With PET-OMat-S (machine-learned potential), we obtain for Sn₂Pd₄Ca [No. 140] a volume of 20.1 Å³ per atom. With PET-OMat-S (machine-learned potential), we obtain for Sn₈Co₄Rh₄SrBa₃ [No. 107] a volume of 22.6 Å³ per atom. With DFT-r2SCAN, we obtain for Ga₄CuPt [No. 123] a volume of 16.6 Å³ per atom. Calculations on BaMo3Te3 [P63/m] with DFT-PBEsol yield a volume of 25.1 Å³ per atom. With PET-MAD-S 1.6 (machine-learned potential), we obtain for Ga-III [I4/mmm] a volume of 17.8 Å³ per atom. Measurements on Ga (Cmcm) find a volume of 18.63 Å³/atom (220 K, diffraction). Calculations on Ba₂N₂At [No. 15] with DFT-r2SCAN yield a volume of 28.2 Å³ per atom. With DFT-r2SCAN, we obtain for Au₇Pd₂Ca₃ [No. 12] a volume of 20.3 Å³ per atom. With DFT-HSE06, we obtain for Pd₃MgSr₃ [No. 63] a volume of 26.7 Å³ per atom. Calculations on GaZr₄Hf₂Sb₂ [No. 38] with DFT-PBEsol yield a volume of 21.1 Å³ per atom. With PET-OMat-S (machine-learned potential), we obtain for Sn₂Pd₁₃ [No. 2] a volume of 15.9 Å³ per atom. Calculations on Cd3Zn2Te3Se2 [Cm] with r2SCAN+D3(BJ)-ATM yield a volume of 29.3 Å³ per atom. With DFT-HSE06, we obtain for KGeO₆I [No. 149] a volume of 14.8 Å³ per atom. Calculations on Ca₅BaAs₆ [No. 38] with DFT-PBEsol yield a volume of 27.2 Å³ per atom. With DFT-PBEsol, we obtain for MgLaCdIn [F-43m] a volume of 25.2 Å³ per atom. With DFT-PBEsol, we obtain for lead monotelluride [No. 63] a volume of 33.9 Å³ per atom. Experimentally, PbTe (Fm-3m) has a volume of 33.61 Å³/atom (298 K, diffraction). Calculations on MoTa₂S₅Se [No. 8] with r2SCAN+D3(BJ)-ATM yield a volume of 19.5 Å³ per atom. Calculations on Ca3Au3PSb2 [P-62m] with BEEF-vdW yield a volume of 23.9 Å³ per atom. Calculations on SnCd₄Ge₃As₈ [No. 5] with DFT-PBEsol yield a volume of 25.7 Å³ per atom. Calculations on LTO lanthanum copper oxide with DFT-r2SCAN yield a volume of 13.6 Å³ per atom. In experiments on it, the volume is 13.58 Å³/atom (diffraction). With DFT-PBEsol, we obtain for Pd20Ag3Au [I4/mmm] a volume of 14.9 Å³ per atom. Calculations on IrFe₃Ti₄ [No. 123] with DFT-r2SCAN (remark: doubtful) yield a volume of 13.6 Å³ per atom. Calculations on CuRu₂NbTa₂ [No. 99] with DFT-r2SCAN yield a volume of 15.6 Å³ per atom. Calculations on AlAgSiSe₄ [No. 82] with DFT-HSE06 yield a volume of 24.9 Å³ per atom. With BEEF-vdW, we obtain for ZnAgLa₂ [No. 6] a volume of 28.6 Å³ per atom. With DFT-r2SCAN, we obtain for Ni₂Co₂Ru [No. 12] a volume of 11.3 Å³ per atom. With DFT-PBEsol, we obtain for Zr6AlCrO2 [Amm2] a volume of 16.4 Å³ per atom. With SevenNet-l3i5 (machine-learned potential), we obtain for Ta₂TiZr₅N₂ [No. 139] a volume of 18.2 Å³ per atom. With DFT-PBEsol, we obtain for Hf3Co2Cu2Au [Ama2] a volume of 15.5 Å³ per atom. With DFT-PBEsol, we obtain for Ta₂TeSe₂ [No. 6] a volume of 20.9 Å³ per atom. Calculations on ZnRu₂V [No. 71] with HSE03 yield a volume of 13.1 Å³ per atom. Calculations on SnGe2Te3 [P3m1] with DFT (LDA) yield a volume of 27.3 Å³ per atom. With DFT-PBEsol, we obtain for NbCoNiAl [F-43m] a volume of 12.9 Å³ per atom.